At the PBE+D3(BJ) level, Al on the Cu site in CuBr2 in C2/m, no. 12 (doped with 16.7% aluminum and biaxially strained by -0.8% in the (001) plane) (remark: doubtful: the average over energy may be far from the value at the Fermi level itself, and can even change the other way) shows a density of states within about 0.4 eV of the Fermi energy of 0.614 states/eV per atom.
According to LDA, a neutral missing Bi atom in Sc2BiAlO6 in R3, no. 146 (supercell size: 40 atoms) has a net magnetic moment of the simulation cell (spin only) of 1 μB and a maximum atom-resolved spin moment of 0.166 μB.
According to r²SCAN, the (010) facet of BAlN2 in Pmn2_1, no. 31 (15.1 Å thick film) (remark: doubtful: it includes the strain energy of another functional's geometry) has a γ_surf of 6.13 J/m2.
In the lab, undoped GaN (wurtzite, P63mc) shows a band gap of 3.42 eV. According to GGA-PBE, Pb on the Ga site in wurtzite GaN (1 out of 18) has a calculated widest DOS gap near the Fermi level E_F of 1.159 eV and a calculated occupied-unoccupied gap of 0.000 eV.
At the GGA-PBEsol level, a neutral Sn-on-S antisite in a sheet of SnS2 (36-atom cell) shows a net magnetic moment of the simulation cell (spin only) of 2 μB and a maximum atom-resolved spin moment of 0.229 μB.
Experimentally, the (111) surface of Ni (Fm-3m) has a work function of 5.2 eV ((111) face). At the WC level, the (111) facet of fcc Ni (6.1 Å thick film) shows an E_vac − E_F of 5.17 eV.
According to GGA-PBEsol, FeRu3Zn2Ge2 in I4mm, no. 107 (remark: doubtful: it includes the strain energy of another functional's geometry) has an E_f of -0.08 eV atom⁻¹.
At the r²SCAN level, the (11-20) surface of ZrTiN2 in R-3m (9.3 Å film) shows a γ_surf of 2.71 J/m2.
According to r²SCAN+D3(BJ), an ultrathin sheet of Bi2Te2Se in R-3m, no. 166 (3 layers thick) has an EA of 4.56 eV.
According to GGA-PBEsol, the (001) facet of Ge2Si in C2/c, no. 15 (12.9 Å layer with hydrogen surface passivation) has an ionization potential (IP) of 4.49 eV.
According to LDA, In2Al5AsP6 in Cm, no. 8 (remark: doubtful: it includes the strain energy of another functional's geometry) has an E_f of -0.49 eV atom⁻¹.
At the r²SCAN level, Sn on the Si site (site 2 of 3) in ordered Ge1.5Si1.5N4 in Pm, no. 6 (1 out of 6) (remark: doubtful: it includes the strain energy of another functional's geometry) shows a ΔE_sub of 4.15 eV.
According to GGA-PBEsol, C on the N site in delta′-Ti2N (10% C doping) has a unit-cell parameter a of 4.117 Å, a lattice parameter c of 8.790 Å, an average bond length at the dopant site (6 nearest neighbors) of 2.069 Å and an atomic volume change ΔΩ/Ω_0 of 0.593 %.
At the MACE-MPA-0+D3(BJ) (machine-learned potential) level, ordered Mg0.5Cd0.5Al1.5Ga0.5O4 in R3m, no. 160 shows a bulk modulus B_0 of 178 GPa.
According to GGA-PBEsol, F substituting for O in CsCuO in Cmcm (25% F) has a unit-cell parameter a of 5.918 Å, a cell length b of 10.53 Å, a lattice parameter c of 4.948 Å, an average bond length at the dopant site (2 nearest neighbors) of 2.087 Å and an atomic volume change ΔΩ/Ω_0 of 1.956 %.
Measurements on BaSrTi2O6 (alloy, Pm-3m) find a band gap of 3.46 eV (film, optical absorption edge). According to HSE, BaSrTi2O6 in R3m has a calculated band-gap energy of 3.57 eV.
At the r²SCAN level, ordered Na0.5Li0.5BiO3 in R32, no. 155 shows an E_f of -1.24 eV atom⁻¹.
Experimentally, Gd2O2Se (P-3m1) has a = 3.891, c = 6.883 Å (single crystal, single-crystal diffraction). According to GGA-PBEsol, Gd2O2Se in P-3m1, no. 164 has a unit-cell parameter a of 3.852 Å, a lattice parameter c of 6.814 Å, a density of 8.071 g/cc, a mean NN distance of 2.428 Å and a minimum interatomic distance of 2.292 Å.
At the HSE level, Cd2PI in P3m1, no. 156 shows a calculated widest DOS gap near the Fermi level E_F of 0.931 eV and a calculated occupied-unoccupied gap of 0.931 eV.
According to PBE+D3(BJ), a neutral Al-on-Cu antisite in CuSb2AlTe5 in P3m1 (36-atom cell) (remark: doubtful: the average over energy may be far from the value at the Fermi level itself, and can even change the other way) has a density of states within about 0.4 eV of the Fermi energy of 0.258 states/eV per atom.
According to GGA-PBE, CoNiSi4 in R-3m, no. 166 has a density of states within about 0.4 eV of the Fermi energy of 0.216 states/eV per atom.
At the LDA level, the (001) facet of scheelite-type ZrSiO4 (10.5 Å thick film) shows an ionization potential (IP) of 7.74 eV.
When CoSbS (Pmn21) is measured, a = 3.608, b = 4.873, c = 5.852 Å (diffraction, on the paper's own axes) and the density is 6.87 g/cm³ (marcasite type, 298 K, ordered, mineral costibite, X-ray density). At the GGA-PBE level, costibite CoSbS in Pmn2_1, no. 31 shows a unit-cell parameter a of 3.641 Å, a cell length b of 4.868 Å, a lattice parameter c of 5.840 Å, a density of 6.827 g/cc, a mean NN distance of 2.353 Å and a minimum interatomic distance of 2.282 Å.
At the r²SCAN+D3(BJ) level, the (100) facet of Ga3As2Sb in I-4m2, no. 119 (6.2 Å thick film) shows an EA of 4.80 eV.